Calculated properties

CuNb3O8 (space group No. 14) by r2SCANh → lattice constant a 7.525 Å, lattice constant b 5.037 Å, lattice constant c 15.331 Å, cell angle β 107.26 degrees; vs measured: a = 7.536 Å (powder X-ray diffraction, on the paper's own axes)
Cs2SnP2Se6 (space group P21/c) by DFT (PBEsol) → lattice constant a 10.122 Å, lattice constant b 12.963 Å, lattice constant c 10.882 Å, cell angle β 94.17 degrees
hexagonal Laves phase CaMg2 by HSEsol → lattice constant a 6.169 Å, lattice constant c 10.212 Å; vs measured: a = 6.225, c = 10.18 Å (hexagonal, X-ray diffraction)
C15 LaRh2 (space group No. 227) by B3LYP → lattice constant a 7.760 Å; vs measured: a = 7.647 Å (diffraction)
K2ZnSn2Se6 (space group No. 130) by r2SCANh → lattice constant a 8.290 Å, lattice constant c 19.669 Å; vs measured: a = 8.151, c = 19.57 Å (293 K, diffraction)
M-fergusonite samarium niobate by revPBE+D3 → lattice constant a 7.234 Å, lattice constant b 11.235 Å, lattice constant c 5.167 Å, cell angle β 131.95 degrees; vs measured: b = 11.18 Å (powder XRD, on the paper's own axes)
Tl2TeI6 (space group P21/c) by AM05 → lattice constant a 7.808 Å, lattice constant b 8.799 Å, lattice constant c 13.467 Å, cell angle β 124.55 degrees; vs measured: a = 7.765, b = 8.174, c = 13.756 Å (X-ray powder diffraction, on the paper's own axes)
TaNi3 (space group P21/m) by rVV10 → lattice constant a 4.573 Å, lattice constant b 5.159 Å, lattice constant c 8.700 Å, cell angle β 100.82 degrees; vs measured: a = 4.532, b = 5.125, c = 8.632 Å (quoted cell, on the paper's own axes)
D022 VPt3 (space group No. 139) by HSE06 hybrid DFT → lattice constant a 3.885 Å, lattice constant c 7.886 Å; vs measured: a = 3.861, c = 7.824 Å (diffraction)
seligmannite PbCuAsS3 by DFT (PBEsol) → lattice constant a 7.582 Å, lattice constant b 7.967 Å, lattice constant c 8.699 Å; vs measured: a = 7.636, b = 8.081, c = 8.747 Å (diffraction, on the paper's own axes)
AuBe5-type ZrNi5 (space group F-43m) by OFR2 → lattice constant a 6.616 Å; vs measured: a = 6.702 Å (C15b)
B20 manganese monosilicide (space group No. 198) by vdW-DF-cx → lattice constant a 4.488 Å; vs measured: a = 4.557 Å (cubic)
rhombohedral KIO3 (space group R3m) by PBE0 → lattice constant a 6.283 Å, lattice constant c 8.077 Å
Pb2VO2(SeO3)2Cl (space group No. 4) by rVV10 → lattice constant a 8.391 Å, lattice constant b 5.367 Å, lattice constant c 10.717 Å, cell angle β 111.31 degrees; vs measured: a = 8.333, b = 5.317, c = 10.71 Å (single crystal, 293 K, single-crystal X-ray diffraction, on the paper's own axes)
LiCu3TiS4 (space group P-43m) by r2SCAN+D4 → lattice constant a 5.446 Å; vs measured: a = 5.506 Å (single crystal, 293 K, single-crystal X-ray diffraction)
iron phosphorus trisulfide (space group No. 12) by DFT (PBE) → lattice constant a 6.000 Å, lattice constant b 10.130 Å, lattice constant c 7.652 Å, cell angle β 104.75 degrees; vs measured: a = 5.947, b = 10.3, c = 6.722 Å (monoclinic C2/m layered, diffraction, on the paper's own axes)
CsTmZnTe3 (space group Cmcm) by DFT (PBE) → lattice constant a 4.403 Å, lattice constant b 17.338 Å, lattice constant c 11.635 Å; vs measured: a = 4.347, b = 16.712, c = 11.516 Å (153 K, diffraction, on the paper's own axes)
orthorhombic PdS2 (space group Pbca) by PBE+D3 → lattice constant a 5.520 Å, lattice constant b 5.584 Å, lattice constant c 7.097 Å; vs measured: a = 5.46, b = 5.541, c = 7.531 Å (powder, on the paper's own axes)
double perovskite Cs2NaFeCl6 (space group Fm-3m) by RPBE → lattice constant a 10.856 Å; vs measured: a = 10.278 Å (30 K, neutron powder diffraction)
Rb(H2SeO3)(HSeO3) (space group P212121) by HSE06 hybrid DFT → lattice constant a 6.034 Å, lattice constant b 6.475 Å, lattice constant c 18.075 Å; vs measured: a = 5.919, b = 6.252, c = 17.951 Å (diffraction, on the paper's own axes)
HoRh (space group No. 221) by DFT-LDA → lattice constant a 3.319 Å; vs measured: a = 3.388 Å (diffraction)
nickel phosphorus trisulfide (space group No. 12) by r2SCAN-L → lattice constant a 5.857 Å, lattice constant b 10.145 Å, lattice constant c 7.137 Å, cell angle β 106.44 degrees; vs measured: a = 5.811, b = 10.089, c = 6.628 Å (monoclinic layered, on the paper's own axes)
wurtzite beryllium oxide (space group No. 186) by revPBE → lattice constant a 2.729 Å, lattice constant c 4.431 Å; vs measured: a = 2.7, c = 4.39 Å (hexagonal)
alpha-silver gallium oxide by vdW-DF3-opt2 → lattice constant a 3.007 Å, lattice constant c 18.659 Å; vs measured: a = 2.991, c = 18.555 Å (3-layer polytype, powder XRD)